{"formula": "MgHg2Sn2Se5", "sg": "R3m", "xc": "DFT-r2SCAN", "remark": "doubtful: two programs disagree under PBEsol", "lattice constant c [Å]": 50.37}
{"formula": "ZnBr3", "sg": "C2", "xc": "DFT-PBEsol", "remark": "doubtful", "lattice constant c [Å]": 9.058}
{"formula": "HgCu₂O₄", "sg": "I4₁/amd, tetragonal", "xc": "DFT-r2SCAN", "remark": "doubtful: two programs disagree under PBEsol", "lattice constant c [Å]": 11.73}
{"formula": "ordered InSe₀.₅S₀.₅", "sg": "Cm, monoclinic", "case": "-2% uniaxial strain along [010]", "xc": "r²SCAN+D3(BJ)", "remark": "doubtful: two programs disagree under rev-vdW-DF2", "lattice constant c [Å]": 4.747}
{"formula": "ordered Cd₀.₆Hg₀.₄Se", "sg": "I4̄m2, tetragonal", "case": "+1% uniaxial strain along [100]", "xc": "DFT-r2SCAN", "lattice constant c [Å]": 30.45, "density [g/cm³]": 6.444, "mean distance to the nearest neighbour [Å]": 2.664, "shortest distance from Hg to its first shell of neighbours [Å]": 2.676, "longest distance from Hg to its first shell of neighbours [Å]": 2.680, "mean transverse strain [%]": -0.370}
{"formula": "Cs₂Sr₂PBi", "sg": "P4mm, tetragonal", "case": "-1.5% biaxial strain in the (100) plane", "xc": "DFT-r2SCAN", "lattice constant c [Å]": 8.526, "density [g/cm³]": 4.321, "mean distance to the nearest neighbour [Å]": 3.331, "shortest distance from Cs to its first shell of neighbours [Å]": 3.681, "longest distance from Cs to its first shell of neighbours [Å]": 4.788, "strain normal to the (100) plane [%]": 0.759}
{"formula": "ordered InPSTe₂.₅Se₀.₅", "sg": "P1, triclinic", "xc": "DFT-r2SCAN", "remark": "doubtful: two programs disagree under PBEsol", "lattice constant c [Å]": 8.766}
{"formula": "GaNb₂C MAX phase", "case": "+0.8% biaxial strain in the (10-10) plane", "xc": "DFT-r2SCAN", "lattice constant c [Å]": 13.66, "density [g/cm³]": 7.615, "mean distance to the nearest neighbour [Å]": 2.346, "shortest distance from Nb to its first shell of neighbours [Å]": 2.181, "longest distance from Nb to its first shell of neighbours [Å]": 2.194, "strain normal to the (10-10) plane [%]": -0.613, "experiment": "unstrained GaNb2C (P63/mmc): a = 3.13, c = 13.56 Å (powder), density 7.73 g/cm³ (theoretical density from lattice parameters)"}
{"formula": "InCu", "sg": "P6₃/mmc, hexagonal", "case": "+1.5% uniaxial strain along [1-100]", "xc": "DFT-r2SCAN", "remark": "doubtful: the k-mesh, or the interpolation on it, may be too coarse", "lattice constant c [Å]": 4.918, "shortest distance from Cu to its first shell of neighbours [Å]": 2.459}
{"formula": "CsNaPtH2", "sg": "R3m", "xc": "DFT-HSE06", "remark": "doubtful: two programs disagree under PBEsol", "lattice constant c [Å]": 20.51}
{"formula": "ordered Si₀.₅Sn₀.₅", "sg": "P3m1, trigonal", "case": "+2.4% biaxial strain in the (10-10) plane", "xc": "DFT-PBEsol", "lattice constant c [Å]": 10.79, "density [g/cm³]": 4.417, "mean distance to the nearest neighbour [Å]": 2.571, "shortest distance from Si to its first shell of neighbours [Å]": 2.501, "longest distance from Si to its first shell of neighbours [Å]": 2.654, "strain normal to the (10-10) plane [%]": -1.804}
{"formula": "Ga₄BAs₅", "sg": "I4̄m2, tetragonal", "case": "+2% uniaxial strain along [100]", "xc": "DFT-HSE06", "lattice constant c [Å]": 27.73, "density [g/cm³]": 5.220, "mean distance to the nearest neighbour [Å]": 2.371, "shortest distance from B to its first shell of neighbours [Å]": 2.228, "longest distance from B to its first shell of neighbours [Å]": 2.260, "mean transverse strain [%]": -0.410}
{"formula": "tetragonal antiperovskite Li₂HOCl", "xc": "r²SCAN+D3(BJ)", "remark": "doubtful", "lattice constant c [Å]": 3.691}
{"formula": "Au₄Ti", "sg": "I4/m, tetragonal", "case": "+1.6% biaxial strain in the (110) plane", "xc": "DFT-r2SCAN", "lattice constant c [Å]": 4.035, "density [g/cm³]": 16.17, "mean distance to the nearest neighbour [Å]": 2.820, "shortest distance from Au to its first shell of neighbours [Å]": 2.811, "longest distance from Au to its first shell of neighbours [Å]": 3.097, "strain normal to the (110) plane [%]": -1.910, "experiment": "unstrained Au4Ti (NiMo4 type, I4/m): c = 4.002 Å"}
{"formula": "ordered PbS₀.₂₅Se₀.₅Te₀.₂₅", "sg": "R3m, rhombohedral", "case": "+3% biaxial strain in the (11-20) plane", "xc": "DFT-HSE06", "lattice constant c [Å]": 44.30, "density [g/cm³]": 7.655, "mean distance to the nearest neighbour [Å]": 2.951, "shortest distance from S to its first shell of neighbours [Å]": 2.839, "longest distance from S to its first shell of neighbours [Å]": 3.371, "strain normal to the (11-20) plane [%]": -1.855}
{"formula": "ZnLiPO₄", "sg": "I4̄, tetragonal", "case": "+1% uniaxial strain along [100]", "xc": "DFT-r2SCAN", "lattice constant c [Å]": 7.367, "density [g/cm³]": 3.355, "mean distance to the nearest neighbour [Å]": 1.667, "shortest distance from Li to its first shell of neighbours [Å]": 1.989, "longest distance from Li to its first shell of neighbours [Å]": 1.993, "mean transverse strain [%]": -0.329}
{"formula": "Al₂GaAs₃", "sg": "P3m1, trigonal", "case": "-2% biaxial strain in the (10-10) plane", "xc": "DFT-r2SCAN", "lattice constant c [Å]": 9.627, "density [g/cm³]": 4.343, "mean distance to the nearest neighbour [Å]": 2.425, "shortest distance from As to its first shell of neighbours [Å]": 2.422, "longest distance from As to its first shell of neighbours [Å]": 2.454, "strain normal to the (10-10) plane [%]": 1.262}
{"formula": "ZrO2", "sg": "P42/nmc", "case": "+2% uniaxial strain along [100]", "xc": "DFT-r2SCAN", "lattice constant c [Å]": 5.218, "density [g/cm³]": 5.990, "mean distance to the nearest neighbour [Å]": 2.076, "shortest distance from Zr to its first shell of neighbours [Å]": 2.066, "longest distance from Zr to its first shell of neighbours [Å]": 2.097, "mean transverse strain [%]": -0.640, "experiment": "unstrained ZrO2 (tetragonal, P42/nmc): a = 3.578, c = 5.162 Å, density 5.94 g/cm³"}
{"formula": "ZnLa₂Ca", "sg": "P4/mmm, tetragonal", "case": "-1.6% biaxial strain in the (100) plane", "xc": "DFT-r2SCAN", "lattice constant c [Å]": 8.948, "density [g/cm³]": 4.769, "mean distance to the nearest neighbour [Å]": 3.347, "shortest distance from Zn to its first shell of neighbours [Å]": 3.194, "longest distance from Zn to its first shell of neighbours [Å]": 3.194, "strain normal to the (100) plane [%]": 1.359}
{"formula": "RbAsCl₃F", "sg": "P1, triclinic", "xc": "DFT-PBEsol", "remark": "doubtful", "lattice constant c [Å]": 7.886}
{"formula": "wurtzite CdSe", "case": "+0.5% biaxial strain in the (10-10) plane", "xc": "DFT-r2SCAN", "lattice constant c [Å]": 7.113, "density [g/cm³]": 5.481, "mean distance to the nearest neighbour [Å]": 2.657, "shortest distance from Cd to its first shell of neighbours [Å]": 2.657, "longest distance from Cd to its first shell of neighbours [Å]": 2.666, "strain normal to the (10-10) plane [%]": -0.563, "experiment": "unstrained CdSe (hexagonal, class 6mm, P63mc): density 5.68 g/cm³; unstrained CdSe (wurtzite, P63mc): a = 4.3, c = 7.007 Å"}
{"formula": "MgO", "sg": "P3m1, trigonal", "xc": "DFT-r2SCAN", "remark": "doubtful: two programs disagree under PBEsol", "lattice constant c [Å]": 13.03}
{"formula": "Bi2AlO4F", "sg": "C2/m", "xc": "DFT-r2SCAN", "remark": "doubtful: two programs disagree under PBEsol", "lattice constant c [Å]": 8.784}
{"formula": "delta-SnAu", "sg": "P6₃/mmc, hexagonal", "case": "+1% uniaxial strain along [11-20]", "xc": "DFT-r2SCAN", "remark": "doubtful: the k-mesh, or the interpolation on it, may be too coarse", "lattice constant c [Å]": 5.594, "density [g/cm³]": 11.38, "shortest distance from Au to its first shell of neighbours [Å]": 2.797, "longest distance from Au to its first shell of neighbours [Å]": 2.881, "mean transverse strain [%]": -0.453, "experiment": "unstrained SnAu (δ, NiAs type, P63/mmc): density 11.74 g/cm³; unstrained SnAu (δ, P63/mmc): a = 4.323, c = 5.517 Å"}
{"formula": "GaZn₂La₃", "sg": "P4/mmm, tetragonal", "case": "-0.75% biaxial strain in the (100) plane", "xc": "DFT-r2SCAN", "lattice constant c [Å]": 11.35, "density [g/cm³]": 6.458, "mean distance to the nearest neighbour [Å]": 3.237, "shortest distance from La to its first shell of neighbours [Å]": 3.224, "longest distance from La to its first shell of neighbours [Å]": 3.279, "strain normal to the (100) plane [%]": 0.870}
{"formula": "ordered MgSn₀.₅Si₀.₅N₂", "sg": "I4̄2m, tetragonal", "case": "-4.5% uniaxial strain along [100]", "xc": "DFT-r2SCAN", "lattice constant c [Å]": 9.595, "density [g/cm³]": 4.371, "mean distance to the nearest neighbour [Å]": 1.876, "shortest distance from Sn to its first shell of neighbours [Å]": 2.079, "longest distance from Sn to its first shell of neighbours [Å]": 2.079, "mean transverse strain [%]": 1.813}
{"formula": "Au3PO4", "sg": "P-3m1", "xc": "r²SCAN+D3(BJ)", "remark": "doubtful: two programs disagree under rVV10", "lattice constant c [Å]": 5.167}
{"formula": "GaYNa₂S₄", "sg": "I4̄, tetragonal", "xc": "DFT-r2SCAN", "remark": "doubtful: two programs disagree under PBEsol", "lattice constant c [Å]": 10.17}
{"formula": "Co₂LuLaSi₂", "sg": "Imma, orthorhombic", "xc": "DFT-r2SCAN", "remark": "doubtful: two programs disagree under PBEsol", "lattice constant c [Å]": 14.99}
{"formula": "InAlPSb", "sg": "R3m", "case": "+2.4% uniaxial strain along [1-100]", "xc": "DFT-r2SCAN", "lattice constant c [Å]": 41.83, "density [g/cm³]": 4.404, "mean distance to the nearest neighbour [Å]": 2.543, "shortest distance from Sb to its first shell of neighbours [Å]": 2.642, "longest distance from Sb to its first shell of neighbours [Å]": 2.819, "mean transverse strain [%]": -0.591}
{"formula": "Ga₂AlPAs₂", "sg": "I4̄m2, tetragonal", "case": "+3% uniaxial strain along [100]", "xc": "DFT-r2SCAN", "lattice constant c [Å]": 16.57, "density [g/cm³]": 4.311, "mean distance to the nearest neighbour [Å]": 2.421, "shortest distance from P to its first shell of neighbours [Å]": 2.387, "longest distance from P to its first shell of neighbours [Å]": 2.416, "mean transverse strain [%]": -0.682}
{"formula": "Mg4ZnO5", "sg": "I4/m", "case": "+1% biaxial strain in the (100) plane", "xc": "DFT-r2SCAN", "lattice constant c [Å]": 4.251, "density [g/cm³]": 4.255, "mean distance to the nearest neighbour [Å]": 2.088, "shortest distance from Zn to its first shell of neighbours [Å]": 2.124, "longest distance from Zn to its first shell of neighbours [Å]": 2.163, "strain normal to the (100) plane [%]": -0.648}